{"formula": "cubic AlCo", "sg": "Pm3̄m, cubic", "case": "in the TiCo lattice", "expt.": "unstrained AlCo (Pm-3m): Debye temperature 630 K (calorimetric, adiabatic low-temperature calorimetry)", "xc": "optB86b-vdW", "elastic constant C44 [GPa]": 96.35, "largest spin moment on one atom [μB]": 0.000, "Poisson's ratio (Hill average)": 0.212, "longitudinal speed of sound in a polycrystal [km/s]": 6.082, "transverse speed of sound in a polycrystal [km/s]": 3.677, "elastic Debye temperature [K]": 516.4}
{"formula": "YNbO4", "sg": "P-4m2", "xc": "DFT-PBE", "remark": "doubtful", "hole mass (harmonic mean over directions) [m_e]": 1.391}
{"formula": "cubic NbRu₂Ti", "sg": "Fm3̄m, cubic", "xc": "PW91", "theoretical band gap [eV]": 0.00}
{"formula": "wurtzite InSb", "sg": "P63mc", "case": "+0.8% uniaxial strain along [1-100]", "xc": "DFT-PBE", "lowest optical phonon at the zone centre (negative if imaginary) [cm⁻¹]": 25.35}
{"formula": "tetragonal Co₄FeNi₃", "sg": "P4̄m2, tetragonal", "xc": "DFT-PBE", "formation energy [eV per atom]": -0.02}
{"formula": "NaBiO2", "sg": "P63/mmc", "expt.": "NaBiO2 (C2/c): volume 15.60 Å³/atom (diffraction)", "xc": "MACE-MPA-0 (machine-learned potential)", "volume [Å³ per atom]": 19.4}
{"formula": "monoclinic MgO₆Sn₅", "sg": "Cm, monoclinic", "case": "+0.8% [010] uniaxial strain", "xc": "RPBE", "theoretical smallest direct gap [eV]": 1.727}
{"formula": "monoclinic Bi₃Li₂NaS₆", "sg": "C2/m, monoclinic", "case": "under biaxial strain of +3% in the (010) plane, other dimensions fixed", "xc": "DFT-PBE", "mean distance to the nearest neighbour [Å]": 2.779, "shortest distance from S to its first shell of neighbours [Å]": 2.692, "longest distance from S to its first shell of neighbours [Å]": 3.008}